Computed values

hexagonal AgCo (space group P6$_{3}$/mmc, No. 194); LDA; net magnetic moment μ 0.81 μ_B/atom
SSeSn, ultrathin sheet; HSE06@PBE (remark: doubtful); electron affinity (EA) 4.92 eV
GaAlS3 (space group Cc), -0.75% biaxial strain in the (001) plane; GLLB-SC; CBM effective mass 0.39 mₑ
Ti5Nb2C3N4 (space group R3m); vdW-DF-cx; density of electronic states g(E) within roughly 0.4 eV on either side of the Fermi level 0.344 states/eV per atom
orthorhombic O$_{6}$Pb$_{2}$SnTi (space group Pmm2, No. 25); PBE; CBM effective mass 0.61 mₑ
Ti3Mo3Co7 (space group R3m), +1.5% biaxial strain in the (11-20) plane, other dimensions held; LDA; density of electronic states g(E) within roughly 0.4 eV on either side of the Fermi level 1.440 states/eV per atom
hexagonal ordered GaSe$_{0.5}$S$_{0.5}$ (space group P6$_{3}$mc, No. 186); WC; calculated E$_{g}$^dir 1.076 eV
GeSb2S2Te2, sheet; LDA (remark: doubtful); CBM effective mass 0.12 mₑ
BeCSiTe, ultrathin sheet; RPBE+D3+SOC (remark: doubtful); work function 4.49 eV
GeSb$_{2}$Te$_{4}$ (GST124), ultrathin sheet; PBE; electron affinity (EA) 4.17 eV
CaMn4BiO7 (space group C2); r2SCAN; max. atomic spin moment m$_{s}$ 4.310 μB
MoTa2 (space group P-3m1); PBEsol; volume 16.8 Å^3/atom
wurtzite gallium phosphide (space group P6$_{3}$mc, No. 186); HSE06; calculated E$_{g}$ 2.10 eV [experiment: GaP (P63mc): band gap = 2.19 eV (nanostructure, film, 10 K, photoluminescence excitation)]
Ni3PSn2Cl (space group R3m), +2% uniaxial strain along [11-20]; PBE; density of electronic states g(E) within roughly 0.2 eV on either side of the Fermi level 0.489 states/eV per atom; E(ε) − E(0) 1.374 meV atom⁻¹; σ (uniaxial, tension positive) 1.348 GPa
PtSe$_{2}$Te$_{2}$Zr, ultrathin sheet; r2SCAN (remark: doubtful); ionization potential (IP) 4.74 eV
hexagonal Al$_{3}$C$_{4}$HfTa (space group P$\bar{6}$m2, No. 187); LDA; density of electronic states g(E) within roughly 0.4 eV on either side of the Fermi level 0.133 states/eV per atom
hexagonal CuO (cupric oxide) (space group P6$_{3}$mc, No. 186); SevenNet-l3i5 (machine-learned potential); elastic tensor component C$_{44}$ 7.48 GPa; VRH Poisson's ratio 0.484 [experiment: CuO (C2/c): Poisson's ratio = 0.31 (polycrystal, measured elastic data extrapolated to full density)]
tetragonal HfN$_{3}$NbTa (space group I4mm, No. 107); PBEsol; E$_{f}$ -1.44 eV per atom
Ga3AlP2Sb2 (space group Pmm2); PET-OMAD-S (machine-learned potential); lowest zone-center optical phonon frequency (negative if imaginary) 51.70 1/cm
monoclinic zirconia, +3% biaxial (001) strain at constant perpendicular cell length; LDA (remark: doubtful); CBM effective mass 1.57 mₑ
Ta2NbN3 (space group P-6), -3.6% biaxial strain in the (0001) plane; PBE; relative change in the (0001) interplanar spacing 2.003 %
TiW2NbSi4 (space group Pmm2), +2% uniaxial strain along [010]; r2SCAN; volume 15.0 Å^3/atom
OsFeNi6 (space group C2/m), +3% biaxial strain in the (001) plane; r2SCAN; density of electronic states g(E) within roughly 0.2 eV on either side of the Fermi level 1.115 states/eV per atom; spin polarization around the Fermi energy -37.23 %; max. atomic spin moment m$_{s}$ 3.288 μB
Ga2B3P5 (space group Imm2), +2.4% uniaxial strain along [001], other dimensions held; r2SCAN; calculated E$_{g}$ 0.49 eV
monoclinic F$_{6}$LuY (space group P2/m, No. 10); r2SCAN; calculated E$_{g}$^dir 7.609 eV
AuScTe2 (space group P-3m1); optB88-vdW; calculated E$_{g}$ 0.00 eV
CdCuSb (space group F-43m); r2SCAN; density of electronic states g(E) within roughly 0.2 eV on either side of the Fermi level 0.282 states/eV per atom; average Fermi velocity 8.362 10⁵ m/s
trigonal ordered Mg$_{0.5}$Zn$_{0.5}$S$_{0.5}$Se$_{0.5}$ (space group P3m1, No. 156), +3% biaxial (0001) strain at constant perpendicular cell length; TASK; hole eff. mass (directional harmonic avg.) 0.688 mₑ
purple plague (AuAl$_{2}$) (space group Fm$\bar{3}$m, No. 225), -0.5% uniaxial strain parallel to [111]; PBEsol (remark: without LO-TO splitting); top zone-centre optical mode 266 1/cm
tetragonal Eu$_{3}$F$_{2}$In$_{2}$O$_{5}$ (space group I4/mmm, No. 139); HSE03; max. atomic spin moment m$_{s}$ 6.926 μB
monoclinic ordered Cd$_{0.2}$Hg$_{0.2}$Zn$_{0.6}$Te (space group Cm, No. 8), +3% [001] uniaxial strain, lateral dimensions fixed; HSE06@PBE; calculated E$_{g}$ 1.27 eV
SrAl4 (space group I4/mmm), +1.6% biaxial strain in the (100) plane; PET-MAD-S 1.6 (machine-learned potential) (remark: without LO-TO splitting); top zone-centre optical mode 339 1/cm